First-principles data

* trigonal As1 Au2 Ca2 P1 (space group P3m1): r2SCAN (remark: doubtful) volume 21.7 Å^3/atom
* rhombohedral Al1 Ba1 Cu1 Zn1 (space group R3m): HSE06 near-Fermi-level density of states (DOS, window half-width ≈ 0.2 eV) 0.428 states/eV per atom, average Fermi velocity 5.702 10⁵ m/s
* rhombohedral Ba2 Ru1 S6 Sr1 (space group R-3): PBEsol (remark: not the ground state) D_calc 4.371 g/cc, average nearest-neighbour interatomic distance 2.550 Å, a 7.398 Å, c-axis length 15.77 Å, S-site bond distance averaged over the first neighbor shell 2.347 Å
* tetragonal Ag1 Au1 Cu2 Sn8 (space group I4/mmm): PBEsol lowest ω_opt(Γ) (< 0 if imaginary) 47.22 cm^-1
* 2H-YCuO2 (space group P6_3/mmc), ε_biax = +1% in the (0001) plane, all other strains zero: AM05 energy relative to the unstrained structure 2.322 meV atom⁻¹, average of the two in-plane principal stresses (tension taken as positive) 2.389 GPa
* chalcopyrite silver gallium disulfide (space group I-42d), uniaxially strained by -1.5% along [001]: PBEsol lowest ω_opt(Γ) (< 0 if imaginary) 33.23 cm^-1
* Mg3WP3 (space group Cmcm): r2SCAN+rVV10 near-Fermi-level density of states (DOS, window half-width ≈ 0.4 eV) 0.284 states/eV per atom
* HfMn3CuZn (space group R3m): LDA (remark: doubtful: it includes the strain energy of another functional's geometry) formation energy referenced to the F-43m phases of HfCu4Zn and HfMn4Zn 77.38 meV atom⁻¹
* monoclinic Pd1 Sn3 Sr2 (space group Cm): HSE06 (remark: without LO-TO splitting) maximum zone-center phonon frequency (no LO-TO splitting) 149 cm^-1
* orthorhombic SrZnO2 (strontium zincate) (space group Pnma): PBEsol (remark: without LO-TO splitting) maximum zone-center phonon frequency (no LO-TO splitting) 630 cm^-1
* rhombohedral Al4 As1 N1 Sb2 (space group R3m): PET-OMAD-S (machine-learned potential) volume 22.3 Å^3/atom
* CaInMnF6 (space group P312): SevenNet-l3i5 (machine-learned potential) (remark: doubtful: it relaxed to a cell whose proportions differ from the given one's by over 8%) G_Hill 19.65 GPa, E_Hill 52.30 GPa, elastic stiffness constant C11 92.13 GPa, elastic stiffness constant C12 51.43 GPa, elastic stiffness constant C13 41.56 GPa, elastic stiffness constant C33 48.77 GPa
* orthorhombic CuCrO2 (copper(I) chromite) (space group Cmcm), external pressure of 4.5 GPa: PBEsol computed band gap 1.03 eV; vs measured: CuCrO2 (R-3m) at ambient pressure: band gap = 3.2 eV
* orthorhombic Cd1 Cu2 S2 Se2 Sn1 (space group Fmm2): BLYP vt (polycrystal) 2.070 km s⁻¹, Debye temperature from elastic constants 234.0 K
* tetragonal platinous sulfide, -2.4% biaxial strain parallel to (110): SCAN+rVV10 volume 17.9 Å^3/atom; vs measured: unstrained PtS (P42/mmc): volume = 18.36 Å³/atom (diffraction)
* orthorhombic CCl2F2 (Freon 12) (space group Fdd2), external pressure of 1.5 GPa: r2SCAN+D3(BJ) lowest ω_opt(Γ) (< 0 if imaginary) 26.35 cm^-1
* tetragonal Al1 H1 O3 Sr2 (space group I4mm), +3% biaxial strain parallel to (110): HISS+SOC computed smallest direct gap 6.429 eV
* monoclinic In2Si2O7 (indium pyrosilicate) (space group C2/m), uniaxially strained by -1% along [001]: r2SCAN computed smallest direct gap 3.619 eV
* orthorhombic plumbous chloride: PBEsol (remark: without LO-TO splitting) maximum zone-center phonon frequency (no LO-TO splitting) 220 cm^-1
* B3 magnesium monosulfide: v2-sregTM computed band gap 3.77 eV
* trigonal Al2 In4 N5 Sb1 (space group P3m1): PET-MAD-S 1.6 (machine-learned potential) elastic stiffness constant C44 29.21 GPa, Hill-averaged Poisson ratio 0.357, speed of sound (longitudinal, polycrystalline) 5.264 km s⁻¹, vt (polycrystal) 2.486 km s⁻¹, Debye temperature from elastic constants 328.8 K
* NaH2SI (space group Pmma): r2SCAN+SOC formation energy -0.73 eV per atom
* AlB2N3 (space group Cm), -2% uniaxial strain along [100]: PBE0 computed smallest direct gap 5.399 eV
* tetragonal Ir1 Pt4 (space group I4/m), under uniaxial strain of +2% in the [110] direction, other dimensions fixed: HSE06 lowest ω_opt(Γ) (< 0 if imaginary) 73.70 cm^-1
* orthorhombic bismuth sulphide, +0.75% biaxial strain parallel to (100): HSE06+D3(BJ) computed smallest direct gap 1.921 eV, energy relative to the unstrained structure 0.852 meV atom⁻¹, average of the two in-plane principal stresses (tension taken as positive) 0.734 GPa; vs measured: Bi2S3 (Pnma): smallest direct gap = 1.7 eV (electrodeposited film)
* rhombohedral Au3 Ge1 Sr2 (space group R-3m), -0.75% biaxial strain parallel to (0001): HSE06 computed band gap 0.00 eV
* Li7TaO6 (space group R3), -2.4% uniaxial strain along [0001]: r2SCAN static dielectric constant ε0 11.9
* monoclinic Ag10 In1 Sn1 (space group C2/m), -1.5% biaxial strain parallel to (001): PBEsol near-Fermi-level density of states (DOS, window half-width ≈ 0.4 eV) 0.292 states/eV per atom, average of the two in-plane principal stresses (tension taken as positive) -0.945 GPa
* monoclinic Cd1 Pb2 Sn1 Te4 (space group P2/m): r2SCAN mean nearest-neighbour (NN) distance of lead for a coordination number of 6 3.253 Å
* CuPt-ordered InAlP2 (space group R3m), at 2 GPa: PBEsol on HSE06 bands+SOC (remark: doubtful) mobility of holes in the c direction at 300 K 66.07 cm²/Vs
* cubic Nb1 Ru2 (space group Fd-3m): HSE06 computed band gap 0.00 eV
* monoclinic In2 Li2 Se3 Te1 (space group C2): SCAN+rVV10 (remark: doubtful: it includes the strain energy of another functional's geometry) formation energy -0.92 eV per atom